First-principles data

| crystal | space group | system | experiment | functional | remark | result |
|---|---|---|---|---|---|---|
| rock-salt ZnO | Fm-3m | - | ZnO (wurtzite, P63mc): band gap 3.37 eV (bulk) | DFT-PBEsol | - | calculated lowest direct bandgap 2.216 eV |
| MgBe2N2 | P-3m1 | -0.5% [0001] uniaxial strain | - | DFT-PBEsol | without LO-TO splitting | ω_max(Γ) 794 1/cm |
| antifluorite lithium selenide | - | at a pressure of 4 GPa | - | WC | - | m_h* (harmonic average over directions) 0.537 m0 |
| InGaAlP3 | P3m1 | +0.8% [0001] uniaxial strain | - | DFT-PBEsol | - | m_h* (harmonic average over directions) 0.236 m0; energy difference ΔE with respect to the unstrained lattice 0.566 meV per atom; longitudinal stress in uniaxial tension (+) or compression (−) 1.090 GPa |
| AlCu | Pmma | - | - | DFT-PBEsol | doubtful | mean Fermi speed 7.553 10⁵ m/s |
| diamond-cubic Ge | Fd-3m | +0.75% biaxial strain in the (001) plane | unstrained Ge (diamond, Fd-3m): density 5.35 g/cm³ (293 K) | DFT-PBEsol | - | volumetric mass density 5.241 g cm⁻³; average nearest-neighbor distance 2.463 Å; shortest Ge–neighbor distance in the first coordination shell 2.463 Å; maximum first-shell bond length around germanium 2.463 Å; ε_⊥ (normal to the (001) plane) -0.577 % |
| MgCd | Pmma | - | volume 21.31 Å³/atom (diffraction) | PET-OMAD-S (machine-learned potential) | - | volume per atom 20.5 A^3/atom |
| zinc-blende ZnS | F-43m | -0.75% [111] uniaxial strain | unstrained ZnS (F-43m): volume 20.51 Å³/atom (diffraction) | MACE-MPA-0 (machine-learned potential) | - | volume per atom 20.1 A^3/atom |
| rhombohedral sodium azide | - | relaxed from R-3m | formation enthalpy 21.7 kJ/mol (298.15 K) | PET-OMat-S (machine-learned potential) | - | ΔE_f -0.20 eV/atom |
| Ta2NbN3 | P-62m | - | - | DFT-PBEsol | - | volume per atom 11.2 A^3/atom |
| AlSb | F-43m | -1.5% uniaxial strain along [110] | unstrained AlSb (F-43m): band gap 1.58 eV (indirect) | DFT-PBE | - | calculated band gap 1.09 eV |
| β-cristobalite-type germanium dioxide | I-42d | - | - | DFT-PBE | - | electron band mass 0.52 m0 |
| PbSe2 (lead diselenide) | P4_2/mnm | - | - | DFT-r2SCAN | - | volumetric mass density 6.515 g cm⁻³; average nearest-neighbor distance 2.792 Å; unit cell dimension a 6.668 Å; lattice parameter c 4.187 Å; mean bond length between the Se site and its 3 nearest neighbours 2.817 Å |
| Al4SbAs3 | P-43m | - | - | PET-OMAD-S (machine-learned potential) | - | ΔE_f -0.33 eV/atom |
| BN (boron nitride) | F-43m | biaxially strained by +2% in the (001) plane | BN (hexagonal (h-BN), P63/mmc): smallest direct gap 6.4 eV (film, 300 K, photocurrent spectroscopy) | GW (G₀W₀@PBE) | - | calculated lowest direct bandgap 10.56 eV |
| NbGa3 | I4/mmm | biaxially strained by -1.5% in the (001) plane | - | DFT-r2SCAN | - | calculated band gap 0.00 eV |
| SrAs | P-62m | - | - | DFT-PBEsol | - | volume per atom 30.0 A^3/atom |
| Cs3RbH4 | Pm-3m | - | - | DFT-PBEsol | - | m_h* (harmonic average over directions) 0.574 m0; Voigt–Reuss–Hill shear modulus 7.76 GPa; Young's modulus E in the Hill approximation 18.76 GPa; ω_max(Γ) of the simulation cell 523.1 1/cm; energy relative to the composition-weighted average of CsH and RbH in their Fm-3m forms 7.87 meV per atom; Poisson's ratio from the Hill-averaged bulk and shear moduli 0.208 |
| SnSi3 | P3m1 | - | - | DFT-PBEsol | - | elastic stiffness c44 35.77 GPa; Poisson's ratio from the Hill-averaged bulk and shear moduli 0.261; empirical-model Hv 6.331 GPa; speed of sound (longitudinal, polycrystalline) 5.979 km/s; polycrystalline shear wave velocity 3.402 km/s; θ_D from the mean sound velocity 394.4 K |
| CsZnPS4 | I-4 | - | - | DFT-PBE | - | electron band mass 1.45 m0 |
| AuCuAl2 | P3m1 | - | - | DFT-PBEsol | - | volumetric mass density 8.629 g cm⁻³; average nearest-neighbor distance 2.598 Å; unit cell dimension a 2.893 Å; lattice parameter c 8.350 Å; mean bond length between the Au site and its 12 nearest neighbours 2.795 Å |
| half-Heusler titanium cobalt antimonide | F-43m | at a pressure of 4 GPa | - | GW (G₀W₀@PBE) | - | calculated band gap 1.37 eV |
| rock-salt TiC | Fm-3m | +2.4% biaxial strain in the (001) plane | unstrained TiC (Fm-3m): resistivity 70 μΩ cm (ceramic, 293 K); unstrained TiC (face-centred cubic, Fm-3m): resistivity 68 μΩ cm (298 K) | DFT-r2SCAN | - | ρ_ph(300 K) in the ab plane 15.39 micro-ohm cm; phonon-limited electrical resistivity ρ_c at 300 K 13.18 micro-ohm cm; dimensionless electron–phonon coupling λ_el-ph 0.230; electronic mean free path ℓ at 300 K 18.91 nm |
| MoSi2-type TaNi2 | - | - | - | DFT-PBEsol | - | elastic stiffness c13 157.7 GPa; elastic stiffness c33 423.1 GPa; elastic stiffness c44 92.21 GPa; Poisson's ratio from the Hill-averaged bulk and shear moduli 0.345 |